Simulation summary

hexagonal diamond Si (space group P6_3/mmc), (0001) slab, 6.4 Å thick hydrogen-passivated film
functional: WC
ionisation energy: 4.74 eV

rock-salt MgS, (110) slab, 5.5 Å thin film
functional: HSE06@PBE
ionisation energy: 5.37 eV

trigonal ordered GaTe0.5Se0.5 (space group P-3m1), nanosheet, 1-layer
functional: PBE+D3(BJ)
remark: doubtful
ionisation energy: 5.41 eV

pyrite FeS2, (001) slab, 7.9 Å thin film
functional: LDA
remark: doubtful
ionisation energy: 5.16 eV

BiSb3Se4Te2, neutral selenium vacancy defect (site 3 of 4) in a sheet, 20 atoms/cell
functional: GGA-PBEsol
ionisation energy: 5.06 eV

MgO (space group F-43m), (110) surface, 6.5 Å film
functional: MS2
ionisation energy: 5.63 eV
experimental value: MgO (Fm-3m): ionisation energy = 6.7 eV (MIES)

rhombohedral GaInAsBi (space group R3m), (11-20) slab, 8.9 Å thin film
functional: GGA-PBEsol
ionisation energy: 4.37 eV

trigonal ordered In0.5Al0.5As0.5Sb0.5 (space group P3m1), (11-20) slab, 10.8 Å thin film
functional: GGA-PBE
ionisation energy: 4.96 eV

alpha-Sn (space group Fd-3m), (110) slab, 11.5 Å thick hydrogen-passivated film
functional: GGA-PBE
ionisation energy: 4.45 eV

GeS, sheet
functional: GGA-PBE
ionisation energy: 5.06 eV

TiO2(B) (space group C2/m), (001) slab, 12.7 Å thin film
functional: LDA
ionisation energy: 7.25 eV
experimental value: TiO2 (P42/mnm): ionisation energy = 7.57 eV (single crystal, (001) face, UPS work function plus XPS valence-band edge)

monoclinic CdBiO2Cl (space group P2_1/m), nanosheet, 1-layer
functional: HSE06@PBE
ionisation energy: 7.79 eV

BaSnS2, (010) surface slab, about 12 Å thick, with strontium in place of the outermost barium
functional: GGA-PBEsol
ionisation energy: 4.08 eV

trigonal MgHg2STe2 (space group P3m1), (11-20) slab, 6.7 Å thin film
functional: HSE
ionisation energy: 5.85 eV

brucite H2MgO2 (space group P-3m1), sheet, 2 layers
functional: TPSS
ionisation energy: 4.45 eV

cubic ZrSiO4 (space group F-43m), (110) slab, 5.8 Å thin film
functional: HSE06@PBE
ionisation energy: 6.68 eV

B1 MgSe, (001) slab, 8.2 Å thin film
functional: r²SCAN
ionisation energy: 5.61 eV

HfZrS4 (space group C2/m), sheet, 2 layers
functional: r2SCAN+rVV10
ionisation energy: 6.74 eV

tetragonal Ga2AlPAs2 (space group I-4m2), (100) slab, 4.0 Å thin film
functional: GGA-PBE
ionisation energy: 5.41 eV

rucklidgeite (PbBi2Te4) (space group R-3m), sheet, 2 layers
functional: optB88-vdW
ionisation energy: 5.32 eV

rhombohedral ordered Cd0.5Hg0.5Se0.5Te0.5 (space group R3m), (11-20) slab, 6.7 Å thin film
functional: RPBE
ionisation energy: 5.14 eV

orthorhombic Mg2SnO4 (space group Pbam), (010) slab, 4.9 Å thin film
functional: GGA-PBEsol
ionisation energy: 6.23 eV

tetragonal ordered Sn0.5Ge0.5O2 (space group P-42_1m), (100) slab, 4.7 Å thin film
functional: PBE0@PBE
ionisation energy: 9.67 eV

tetragonal ordered Sn0.5Si0.5O2 (space group I4_1/amd), (110) slab, 4.6 Å thin film
functional: GGA-PBEsol
ionisation energy: 7.91 eV